Simulation summary

PBE gives hexagonal FeSb (P63/mmc) a net magnetization of 0.63 μ_B/atom.

PBE gives cubic ordered K0.5Na0.5ZnF3 (Fm-3m) a ⟨ε∞⟩ of 2.285, a n_avg (long-wavelength limit, mean over directions) of 1.512 and a birefringence (ne − no) of 0.000.

PBE predicts that the (11-20) surface of Al3BAs4 (R3m) (5.8 Å film) (remark: doubtful: it includes the strain energy of another functional's geometry) has a surface formation energy of 0.60 J m⁻².

MEAM (force field) predicts that tetragonal PdNi2 (I4/mmm) has a C44 of 103.4 GPa, a Voigt-Reuss-Hill Poisson ratio ν_VRH of 0.326, a longitudinal sound speed in the polycrystalline material of 5.335 km/s, a polycrystalline transverse sound velocity of 2.713 km/s and a ΘD (elastic) of 391.4 K.

SevenNet-0 (machine-learned potential) predicts that Y3AlIn2N6 (P3m1) has a V/N of 16.5 Å³ per atom.

HSE06@PBE gives a (110)-oriented film of InP (thickness of about 8 Å, with substitution of the outermost P by Sb) a computed Eg^dir of 1.200 eV.

PET-OMat-S (machine-learned potential) predicts that the (11-20) surface of trigonal InGa2As3 (P3m1) (6.2 Å thick film) has a surface formation energy of 0.51 J m⁻².

r²SCAN+SOC gives Ti at the W position (next to 2 Ge and 8 Si) in orthorhombic W2MoGe2Si4 (Fmm2) (1 out of 6) a D(E) averaged from about 0.4 eV below to about 0.4 eV above EF of 0.224 states/eV per atom.

rev-vdW-DF2 gives scheelite-type PbMoO4 a computed bandgap of 2.82 eV.

PBE gives Cl substituting for S (6-fold site) in a sheet of GeBi2S2Te2 (1 in 8) (remark: doubtful) a vacuum work function of 4.75 eV.

PBEsol gives the (11-20) surface of hexagonal IrCu (P-6m2) (4.0 Å thick film) a vacuum work function of 4.59 eV.

r2SCAN gives the neutral P vacancy (site 1 of 2) in trigonal Al6P5N (P31m) (36-atom cell, μi = μi(pure element)) (remark: doubtful) a defect formation enthalpy ΔHf of 4.16 eV.

PBEsol predicts that rhombohedral ordered Sc0.4In0.4Al0.2N (R3m) has a ⟨ε∞⟩ of 9.254 and a n_avg (long-wavelength limit, mean over directions) of 3.042.

r2SCAN gives monoclinic PdSeS (P21/c) (remark: doubtful: it includes the strain energy of another functional's geometry) a formation energy per atom of -0.32 eV atom⁻¹.

rev-vdW-DF2 gives WMoO6 (Pm) (remark: doubtful) a hole effective mass (harmonic mean over directions) of 1.763 m_e.

WC predicts that RbO3I (R3m) has a V/N of 17.3 Å³ per atom. Experiment gives RbO3I (Pm-3m) a volume of 18.47 Å³/atom (diffraction).

r2SCAN gives a freestanding sheet of trigonal WSSe (P-3m1) (layer number N = 1) a hole effective mass (harmonic mean over directions) of 0.462 m_e.

LDA predicts that the (100) surface of tetragonal Cd2ZnSSe2 (I-4m2) (6.3 Å thick film) (remark: doubtful: it includes the strain energy of another functional's geometry) has a surface formation energy of 0.52 J m⁻².

PET-MAD-S 1.6 (machine-learned potential) gives GaAlPSb (R3m) (remark: without LO-TO splitting) a highest phonon wavenumber at q = 0 (without LO–TO splitting) of 380 cm^-1.

LDA predicts that Cl at the Te position (next to 3 Sb) in a sheet of GeSb2SeTe3 (1 out of 12) (remark: doubtful) has a vacuum work function of 4.85 eV.

PBEsol predicts that a freestanding sheet of ordered HfSe0.25S1.75 (remark: doubtful: the cell and its end members may not have kept one structure) has an alloy formation energy referenced to the corresponding HfSe2 and HfS2 sheets of -0.126 meV/atom.

r2SCAN gives the (11-20) surface of rhombohedral ordered AlP0.5As0.25Sb0.25 (R3m) (4.1 Å thick film) an ionisation energy of 5.89 eV.

PBE gives trigonal BaAg2S2 (P-3m1) an a of 4.414 Å, a c lattice constant of 7.263 Å, a theoretical density of 5.652 g/cm³, an average nearest-neighbor distance ⟨dNN⟩ of 2.779 Å and a shortest nearest-neighbor distance of 2.685 Å. Measurements on it find a = 4.386, c = 7.194 Å (diffraction).

HSE06@PBE predicts that the (11-20) surface of trigonal MgHgZnS3 (P3m1) (6.0 Å thick film) has a computed bandgap of 2.99 eV.

PBEsol predicts that a neutral S vacancy in RbLaS2 (R-3m) (28-atom cell) has an average outward movement of the atoms coordinating the defect site of 0.126 Å and a greatest distance moved by any host atom of 0.126 Å.

r²SCAN+D3(BJ) gives S substituting for N (3-fold site) in MgSiN2 (P3m1) (1 in 18) (remark: doubtful: the moment doesn't fit the electron count, so bands are partly filled on this k-mesh) a net spin magnetisation per cell of 0.556 μ_B and a maximum spin magnetic moment on a single atom of 0.020 μ_B.

r2SCAN predicts that Co at the Pt position in trigonal K2PtC2 (P-3m1) (1 out of 6) has an a of 5.138 Å, a c lattice constant of 5.177 Å, a mean distance between the dopant and its 2 nearest neighbours of 1.901 Å and a volume change per atom of -0.248 %.

PBE+D3(BJ) predicts that Cl at the Se position (next to 3 Mo) in hexagonal ordered W0.5Mo0.5Se2 (P-6m2) (with 6.25% chlorine) (remark: doubtful) has a net spin magnetisation per cell of 0.118 μ_B and a maximum spin magnetic moment on a single atom of 0.035 μ_B.

r2SCAN gives K2WBrCl5 (I4mm) (remark: doubtful: the cell and its end members may not have kept one structure) an energy of mixing ΔE_mix (reference states: K2WCl6 and K2WBr6, both in space group Fm-3m) of 3.180 meV/atom.

revTPSS predicts that monoclinic ordered Bi2SeS1.5Te0.5 (Cm) has a hole effective mass (harmonic mean over directions) of 0.258 m_e.

PBE predicts that the (110) surface of cubic VNiP (F-43m) (9.5 Å thick film) has a vacuum work function of 4.12 eV.

PBE gives the (001) surface of MnP-type CrP (Pnma) (5.9 Å thick film) (remark: doubtful) a surface formation energy of 2.29 J m⁻².